Simulation summary

In in I4/mmm, +1% uniaxial strain along [001] by TM -> mean atomic volume 25 Å^3/atom; vs experimental value: unstrained In (I4/mmm): volume = 25.49 Å³/atom (diffraction)